Calculated properties

DFT (PBE) predicts that Ga3Ta [I4/mmm] has a volume per atom of 16.2 A^3/atom. Measurements on Ga3Ta (I4/mmm) find a volume of 16.05 Å³/atom (diffraction).
DFT (PBE) gives Al2GaPAs2 [Cm] a volume per atom of 22.8 A^3/atom.